Simulation summary

compound; space group; case; observed; functional; result
Y2Sc2InGa2N7; Imm2; -1% biaxial strain in the (010) plane; -; r2SCAN; "unit-cell edge length a 3.176 Å; unit-cell parameter b 4.730 Å; lattice parameter c 22.10 Å; ρ 6.202 g/cm³; mean distance to the closest neighbouring atom 2.185 Å; shortest In nearest-neighbour distance 2.232 Å"
tetragonal LuTaO4; P-4m2; -; LuTaO4 (P2/c): volume = 11.92 Å³/atom (diffraction); SevenNet-l3i5+D3(BJ) (machine-learned potential); average volume per atom 11 Å³ per atom